Calculations on CoZn2O3 (cobalt zinc oxide) (#36) (spins ferromagnetic) with PBEsol (remark: doubtful) yield a density of states within about 0.4 eV of the Fermi level of 0.326 states/eV per atom and a spin polarisation near the Fermi level of -92.39 %.

With PBEsol, we obtain for Pb3Ge2Sn (#156) a density of states within about 0.2 eV of the Fermi level of 0.196 states/eV per atom.

Calculations on Na2NiF6 (sodium nickel fluoride) (#225) with HSE06 yield a computed smallest direct gap of 3.960 eV.

With LDA, we obtain for SnSi3C4 (P3m1) an energy of formation of 0.14 eV/atom.

Calculations on rhombohedral BiFeO3 (#161) (at 6 GPa) with PBEsol+U yield a largest spin moment on one atom of 4.167 μB. In the lab, BiFeO3 (rhombohedrally distorted perovskite, R3c) at ambient pressure shows an ordered moment of 4.11 μB (single crystal, for Fe).

With PBE+D3(BJ), we obtain for SnCP2H5I3 (Amm2) (remark: doubtful: it includes the strain energy of another functional's geometry) an energy of formation of -0.03 eV/atom.

Calculations on CoCu2 intermetallic (#225) with EAM (force field) (remark: without LO-TO splitting) yield a top optical phonon of 253 cm-1.

Calculations on Ir4CoAl3 intermetallic (#156) with PBE yield a density of states within about 0.2 eV of the Fermi level of 0.620 states/eV per atom, a spin polarisation near the Fermi level of -6.19 % and a largest spin moment on one atom of 1.033 μB.

With PBE, we obtain for Ga3Al3As5Sb (#8) an energy of formation of -0.35 eV/atom.

Calculations on TiVO4 (titanium vanadium oxide) (#65) with PET-OMat-S (machine-learned potential) yield a volume of 10.5 Å³/atom.

With PET-OMAD-S (machine-learned potential), we obtain for AlTaO4 (aluminum tantalum oxide) (#12) (-1.2% biaxial strain in the (001) plane) an energy relative to the unstrained cell of 4.297 meV/atom and a mean in-plane stress, positive in tension of -4.935 GPa.

With r2SCAN, we obtain for Ta3C2Si (#194) (-0.5% biaxial strain in the (0001) plane) (remark: doubtful) a lattice constant c of 17.87 Å and a strain normal to the (0001) plane of 0.640 %.

Calculations on PbVCSn (#156) with PET-OMat-S (machine-learned potential) yield a volume of 21.4 Å³/atom.

With PBEsol, we obtain for NbV3Se8 (C2/m) a net moment of 0.30 μB/atom.

With WC, we obtain for Mn2AuAl intermetallic (#47) (+1.5% biaxial strain in the (001) plane) a net moment of 1.49 μB/atom.

Calculations on GaBP2 (#160) with PET-OMat-S (machine-learned potential) yield a lowest optical phonon at the zone centre (negative if imaginary) of 126.1 cm⁻¹.

Calculations on TaN (P63/mmc) with r2SCAN yield a density of states within about 0.2 eV of the Fermi level of 0.246 states/eV per atom, a mean Fermi velocity of 4.992 10⁵ m/s, a shear modulus (Hill average) of 211.7 GPa, a Young's modulus (Hill average) of 528.1 GPa, an energy relative to the P-62m structure of 295.1 meV/atom and a Poisson's ratio (Hill average) of 0.248. In the lab, TaN (hexagonal) shows a Young's modulus of 590 GPa.

Calculations on Cu2CdSnO4 (P-3m1) with PBE+D3(BJ) (remark: doubtful: it includes the strain energy of another functional's geometry) yield an energy of formation of -0.77 eV/atom.

With SevenNet-l3i5 (machine-learned potential), we obtain for a 2D sheet of VTe2 (vanadium telluride) (+1% biaxial strain in its plane) an energy relative to the unstrained cell of 0.985 meV/atom and a mean in-plane stress, positive in tension of 0.391 N/m.

Calculations on TaNb3Co8 intermetallic (#115) (-1% biaxial strain in the (001) plane) with PBE yield a computed band gap of 0.00 eV.

With PBEsol, we obtain for Ti2W2RuCu3 intermetallic (#107) a density of states within about 0.2 eV of the Fermi level of 0.787 states/eV per atom.

Calculations on Y3GeN3O2 (#42) (+1.5% biaxial strain in the (001) plane, other dimensions held) with r2SCAN yield a mean electron mass of 0.72 m_e.

With PBEsol, we obtain for MnFePt6 (P4/mmm) (+1.5% biaxial strain in the (100) plane) a lattice constant c of 7.860 Å, a density of 18.17 g/cm³, a mean distance to the nearest neighbour of 2.720 Å, a shortest distance from Mn to its first shell of neighbours of 2.730 Å and a longest distance from Mn to its first shell of neighbours of 2.789 Å.

With PET-OMat-S (machine-learned potential), we obtain for CaSnPbCl6 (calcium tin lead chloride) (#149) (-1.2% biaxial strain in the (0001) plane) a volume of 30.8 Å³/atom.

Calculations on Ga2AlP2Sb (#8) with PET-MAD-S 1.6 (machine-learned potential) yield a lowest optical phonon at the zone centre (negative if imaginary) of 78.68 cm⁻¹.

Calculations on WMo7N8 (tungsten molybdenum nitride) (#156) (+1% biaxial strain in the (0001) plane) with r2SCAN+SOC yield a volume of 10.2 Å³/atom.

Calculations on AgAlSb4O12 (#10) with PET-OMat-S (machine-learned potential) yield a volume of 12.3 Å³/atom.

With MACE-MPA-0 (machine-learned potential), we obtain for sillimanite (Al2SiO5) an energy of formation of -3.10 eV/atom. Measurements on it find a formation enthalpy of -618.4 kcal/mol (sillimanite, 298 K).

With r2SCAN, we obtain for Hf3Ge3N8 (#174) a volume of 14.6 Å³/atom.

Calculations on LaCuMo2O6 (lanthanum copper molybdenum oxide) (#123) with PBE (remark: without LO-TO splitting) yield a top optical phonon of 648 cm-1.

Calculations on Ga3NAs2 (#119) with PBEsol yield a volume of 18.3 Å³/atom.

Calculations on Pd2InAl3 intermetallic (#42) (+2% biaxial strain in the (100) plane, other dimensions held) with MACE-MPA-0 (machine-learned potential) yield an energy relative to the unstrained cell of 9.423 meV/atom and a mean in-plane stress, positive in tension of 4.136 GPa.